DFT results

Crystal	Space group	System	Theory	Remark	Result	experiment
monoclinic Al2Si2O7 (001) surface	C2/c	13.2 Å slab	GGA-PBEsol	-	surface energy 1.51 J m-2	-
tetragonal HgPt2Fe (110) surface	P4/mmm	8.1 Å slab	DFT-LDA	-	density of states N(E) averaged over approximately E_F ± 0.2 eV 0.721 states/eV per atom; highest spin magnetic moment among all atomic sites 3.211 Bohr magnetons	-
SnSi3C4	P3m1	neutral Si vacancy (site 2 of 3), under -1.5% of biaxial strain in the (0001) plane (on the ordered crystal's own axes), 32-atom cell	GGA-PBEsol	-	average outward displacement of the defect's nearest neighbors 0.186 angstrom; maximum atomic displacement in the host lattice 0.318 angstrom	-
MnFe3	Cmmm	-	optB88-vdW	-	E_form 0.04 eV per atom	-
ordered In0.5Ga0.5N	-	(11-20) thin film, slab thickness of about 8 Å, indexed in the ordered cell, In atoms nearest the surface replaced with Sc	DFT-LDA	-	electron affinity 3.14 eV	-
SnZrS2Se2	-	chlorine substituting for selenium in a sheet, dopant: Cl, 12.5%	GGA-PBE	-	thickness d from the bottommost to the topmost atom 3.423 angstrom; doped-site bond distance d_avg, averaged over the 3 nearest neighbours 2.839 angstrom; ΔA_atom/A_atom 1.292 %	-
TiAl2	Cmmm	(100) surface, 7.8 Å film	r²SCAN	-	density of states N(E) averaged over approximately E_F ± 0.2 eV 0.667 states/eV per atom	-
cubic ordered Al0.75Ga0.25As	P-43m	-	GGA-PBEsol	doubtful	total (electronic + ionic) dielectric constant 12.6	-
orthorhombic ordered W0.75Mo0.25Si2 (010) surface	Immm	7.9 Å slab	GGA-PBE	-	density of states N(E) averaged over approximately E_F ± 0.2 eV 0.551 states/eV per atom	-
antimony monophosphide	-	2D sheet, +4.5% in-plane biaxial strain	GGA-PBE	doubtful	IP 4.54 eV	-
monoclinic ordered Mg0.5Zn0.5SiN2	P21	sulfur substituting for nitrogen (site 2 of 4), 1/16 substitution	PW91	doubtful: it includes the strain energy of another functional's geometry	substitution energy E_sub 3.77 eV	-
monoclinic BiCs	P21/c	neutral native cesium interstitial, Cs-rich limit, 32-atom supercell	PET-OMat-S (machine-learned potential)	-	E_form 0.40 eV	-
rhombohedral CoMnS2 (11-20) surface	R-3m	3.4 Å slab	PET-OMat-S (machine-learned potential)	-	surface energy 0.49 J m-2	-
trigonal ordered In0.5Al0.5P (11-20) surface	P3m1	10.0 Å slab	GGA-PBEsol	-	⟨d_NN⟩ 2.391 angstrom; slab thickness between the outermost nuclei 8.634 angstrom; shortest interatomic distance 2.313 angstrom	-
orthorhombic titanium monosilicide (010) surface	Cmmm	12.6 Å slab	GGA-PBE	-	surface energy 1.15 J m-2	-
trigonal AlGaNAs	P3m1	-	GGA-PBEsol	-	E_form -0.26 eV per atom	-
ordered Cd0.5Hg0.5S	-	(11-20) thin film, approx. thickness: 8 Å, orientation: {110} (parent cubic basis), substitution: Se for outermost S	RPBE+D3	-	IP 5.46 eV	-
Ba2K5Sb3	-	(100) thin film, slab thickness of about 9 Å, surface indexed in the ordered cell	r²SCAN	doubtful	work function φ 2.41 eV	-
MoSiC2	P63mc	P substituting for C (next to 3 Mo and 1 Si), 1 in 16	GGA-PBE	doubtful: the average over energy may be far from the value at the Fermi level itself, and can even change the other way	density of states N(E) averaged over approximately E_F ± 0.4 eV 0.456 states/eV per atom	-
monoclinic Hf2CN	C2/m	-	GGA-PBE	-	volume per atom 12.2 Å³ per atom	-
pseudobrookite magnesium dititanate	-	-	GGA-PBE	-	E_form -3.00 eV per atom	formation enthalpy -2508 kJ/mol, or -3.249 eV/atom (powder, 298 K, quoted from thermochemical tables)
hexagonal boron nitride	P-6m2	2D sheet, 3 layers thick	DFT-LDA	-	IP 6.04 eV	-
trigonal Sn2SiGe3	P3m1	-	PBE+D3	doubtful	density of states N(E) averaged over approximately E_F ± 0.2 eV 0.048 states/eV per atom	-
trigonal ordered Ge0.5SiSn0.5C	P3m1	arsenic substituting for tin (site 1 of 2), dopant: As, 12.5%	GGA-PBEsol	-	lattice constant a 3.484 angstrom; lattice constant c 17.53 angstrom; doped-site bond distance d_avg, averaged over the 4 nearest neighbours 2.012 angstrom; per-atom volume change ΔV/V_0 -0.880 %	-
monoclinic ordered TiMo0.5W0.5S4	Pm	-	r²SCAN+D3(BJ)	-	density of states N(E) averaged over approximately E_F ± 0.4 eV 0.278 states/eV per atom; mixing energy relative to TiMoS4 and TiWS4 in the R3m structure -1.400 meV per atom	-
trigonal niobium disilicide	P3112	tantalum substituting for niobium, 1/9 substitution	rSCAN	-	density of states N(E) averaged over approximately E_F ± 0.4 eV 0.300 states/eV per atom	-
trigonal MoTiN2	P-3m1	-	SevenNet-l3i5 (machine-learned potential)	without LO-TO splitting	top zone-centre optical mode 571 cm-1	-
beta-AlGaO3 (110) surface	-	11.6 Å slab	GGA-PBEsol	-	electron affinity 3.94 eV	-
SnGe2SiO8	P-1	-	r²SCAN+D3(BJ)	-	CBM effective mass 0.29 m_0	-
rhombohedral ordered GaAl0.5In0.5O3	R3	-	r²SCAN	-	CBM effective mass 0.28 m_0	-
trigonal ordered ZnSe0.5Te0.5 (11-20) surface	P3m1	10.3 Å slab	GGA-PBEsol	-	IP 5.36 eV	-
tetragonal Ti2ZrN3	I4/mmm	neutral hydrogen interstitial, 30-atom supercell	GGA-PBE	-	density of states N(E) averaged over approximately E_F ± 0.4 eV 0.390 states/eV per atom	-